{"compound": "W3MoO12", "space_group": "P4mm", "system": "+1% biaxial strain in the (001) plane", "method": "DFT (PBEsol)", "cell volume per atom [Å3/atom]": 14.1}
{"compound": "HfWSi4", "space_group": "F222", "method": "DFT (r2SCAN)", "cell volume per atom [Å3/atom]": 14.7}
{"compound": "TiPtSi", "space_group": "Pnma", "system": "+1.2% biaxial strain in the (100) plane", "method": "DFT (PBE)", "cell volume per atom [Å3/atom]": 15.2}
{"compound": "AuIn2", "space_group": "R3m", "method": "DFT (PBE)", "cell volume per atom [Å3/atom]": 25.2, "lab value": "AuIn2 (Fm-3m): volume 22.91 Å³/atom (diffraction)"}
{"compound": "Ga5As2Sb3", "space_group": "R3m", "method": "SevenNet-l3i5+D3(BJ) (machine-learned potential)", "cell volume per atom [Å3/atom]": 25.7}
{"compound": "cubic BaSnO3", "space_group": "Pm-3m", "system": "-2% biaxial strain in the (111) plane", "method": "PET-OMAD-S (machine-learned potential)", "cell volume per atom [Å3/atom]": 13.7, "lab value": "unstrained BaSnO3 (Pm-3m): volume 13.87 Å³/atom (diffraction)"}
{"compound": "Ru7Co", "space_group": "P4/mmm", "system": "+1.6% uniaxial strain along [001]", "method": "DFT (r2SCAN)", "cell volume per atom [Å3/atom]": 13.2}
{"compound": "ZrTiO4", "space_group": "P-4m2", "system": "at a pressure of 2.5 GPa", "method": "DFT (PBEsol)", "cell volume per atom [Å3/atom]": 10.3}
{"compound": "Mo3ReS8", "space_group": "P-6m2", "system": "-1.5% uniaxial strain along [1-100]", "method": "PBE+D3(BJ)", "cell volume per atom [Å3/atom]": 17.0}
{"compound": "Cd3Mg4S4Se3", "space_group": "R3m", "system": "(11-20) biaxial strain, ε = -2.4%", "method": "DFT (PBEsol)", "cell volume per atom [Å3/atom]": 24.4}
{"compound": "LaY2ScO6", "space_group": "R3", "system": "+1% uniaxial strain along [11-20]", "method": "MACE-MPA-0 (machine-learned potential)", "cell volume per atom [Å3/atom]": 14.7}
{"compound": "SnGeO2S2", "space_group": "Cmmm", "system": "at 4 GPa", "method": "revPBE+D3(BJ)", "cell volume per atom [Å3/atom]": 15.0}